Benchmark for Li5SbS3I2 (Pnnm)

Volume
- calculated, DFT (r2SCAN): 24.24 Å³/atom
- expt.: 24.13 Å³/atom (diffraction)